NiSi2 (space group Fm-3m), Mn substituting for Ni, 1 in 8 | PBE | lattice parameter a: 5.426 Å | average distance from the dopant site to its 8 nearest neighbors: 2.308 Å | relative change in volume per atom: -0.992 %
Sc2Ge2Te5 (space group #164), substitutional antimony impurity at the tellurium site (SbTe) (next to 6 Ge), substitution level 1/20 | rev-vdW-DF2 | lattice parameter a: 4.152 Å | lattice parameter c: 17.08 Å | average distance from the dopant site to its 6 nearest neighbors: 2.877 Å | relative change in volume per atom: -0.762 %
Sb2Se3, atomically thin sheet | PBEsol | lattice parameter a: 3.970 Å | unit cell dimension b: 9.968 Å | thickness d from the bottommost to the topmost atom: 6.010 Å
hexagonal Laves phase HfAl2, substitutional titanium impurity at the hafnium site (TiHf), substitution level 1/12 | r2SCAN | lattice parameter a: 5.213 Å | lattice parameter c: 8.630 Å | average distance from the dopant site to its 16 nearest neighbors: 3.090 Å | relative change in volume per atom: -0.567 %
ordered Ga0.5Al0.5N (space group #156) | r2SCAN | lattice parameter a: 3.143 Å | lattice parameter c: 5.093 Å | density: 4.752 g cm⁻³ | mean NN distance: 1.906 Å | average distance from Al to its 4 nearest neighbors: 1.901 Å
BaSn intermetallic (space group #63) | PBE | lattice parameter a: 5.354 Å | unit cell dimension b: 12.75 Å | lattice parameter c: 4.725 Å | density: 5.272 g cm⁻³ | mean NN distance: 3.332 Å | minimum distance between any two atoms: 3.005 Å [experimental value: a = 5.31, b = 12.485, c = 4.65 Å (on the paper's own axes)]
ordered ZrS1.5Se0.5 (space group #156) | PBE+D3(BJ) | lattice parameter a: 3.662 Å | lattice parameter c: 11.60 Å
willemite-II Si3N4 (space group I-43d), C substituting for N, 6.25% C | PBEsol | lattice parameter a: 6.499 Å | average distance from the dopant site to its 3 nearest neighbors: 1.825 Å | relative change in volume per atom: 1.177 %
orthorhombic GeS, substitutional phosphorus impurity at the sulfur site (PS), substitution level 1/16 | r2SCAN+rVV10 | lattice parameter a: 10.48 Å | unit cell dimension b: 3.572 Å | lattice parameter c: 4.478 Å | average distance from the dopant site to its 3 nearest neighbors: 2.394 Å | relative change in volume per atom: -1.141 %
MnS (manganese sulfide) (space group #166), substitutional iron impurity at the manganese site (FeMn), substitution level 1/14 | PBEsol | lattice parameter a: 3.542 Å | lattice parameter c: 8.560 Å | average distance from the dopant site to its 6 nearest neighbors: 2.353 Å | relative change in volume per atom: -2.656 %
CdSn5O6 (cadmium tin oxide) (space group #25) | PBE+D3(BJ) | lattice parameter a: 3.840 Å | unit cell dimension b: 11.41 Å | lattice parameter c: 4.656 Å
Rb2GeS3 (space group #12) | PBE | lattice parameter a: 13.79 Å | unit cell dimension b: 7.017 Å | lattice parameter c: 9.906 Å | lattice parameter β (conventional cell): 125.7 °
Mg3Zn2O5 (space group Immm), As substituting for O (site 1 of 3), 20% As | PBEsol | lattice parameter a: 2.898 Å | unit cell dimension b: 5.496 Å | lattice parameter c: 15.27 Å | average distance from the dopant site to its 6 nearest neighbors: 2.691 Å | relative change in volume per atom: 27.61 %
CsPb2Br5 (space group I4/mcm) | LDA | lattice parameter a: 8.255 Å | lattice parameter c: 14.55 Å [experimental value: a = 8.493, c = 15.179 Å (layered tetragonal, single crystal, 300 K, single-crystal XRD)]
ScInAl2N4 (scandium indium aluminum nitride) (space group #82) | PBEsol | lattice parameter a: 4.685 Å | lattice parameter c: 9.072 Å
MoSiC2 (space group P3m1) | PBE | lattice parameter a: 3.117 Å | lattice parameter c: 11.04 Å
fcc Ca (space group #225) | PBE | lattice parameter a: 5.527 Å | density: 1.577 g cm⁻³ | mean NN distance: 3.908 Å | average distance from Ca to its 12 nearest neighbors: 3.908 Å [experimental value: a = 5.58 Å, density 1.55 g/cm³ (fc cubic, 293 K)]
MnCoPdNi intermetallic (space group #25) | PBEsol | lattice parameter a: 2.636 Å | unit cell dimension b: 3.558 Å | lattice parameter c: 5.202 Å | density: 9.496 g cm⁻³ | mean NN distance: 2.461 Å | minimum distance between any two atoms: 2.413 Å
Bi3Se4 (space group R-3m) | PBE+D3(BJ) | lattice parameter a: 4.323 Å | lattice parameter c: 36.74 Å | density: 7.900 g cm⁻³ | mean NN distance: 2.912 Å | average interlayer distance d: 12.24 Å [experimental value: a = 4.29, c = 41.1 Å]
Hf2Ti5N7 (space group C2/m), C substituting for N (site 4 of 4), 14.3% C | r2SCAN | lattice parameter a: 13.45 Å | unit cell dimension b: 3.069 Å | lattice parameter c: 7.541 Å | average distance from the dopant site to its 6 nearest neighbors: 2.145 Å | relative change in volume per atom: 0.915 %
sulvanite-type Cu3TaS4 (space group P-43m), As substituting for S, 1 in 16 | PBE | lattice parameter a: 5.579 Å | average distance from the dopant site to its 4 nearest neighbors: 2.468 Å | relative change in volume per atom: 0.664 %
TiHf2NbSi4 (space group Pmmm) | r2SCAN | lattice parameter a: 3.735 Å | unit cell dimension b: 4.615 Å | lattice parameter c: 7.537 Å | density: 7.799 g cm⁻³ | mean NN distance: 2.628 Å | average distance from Ti to its 4 nearest neighbors: 2.591 Å
NaTh3 intermetallic (space group #221), substitutional potassium impurity at the sodium site (KNa), substitution level 1/8 | r2SCAN | lattice parameter a: 5.042 Å | average distance from the dopant site to its 12 nearest neighbors: 3.625 Å | relative change in volume per atom: 1.052 %
rock salt NbC, substitutional nitrogen impurity at the carbon site (NC), N doping level: 12.5% | PBEsol | lattice parameter a: 4.444 Å | average distance from the dopant site to its 6 nearest neighbors: 2.270 Å | relative change in volume per atom: -0.421 %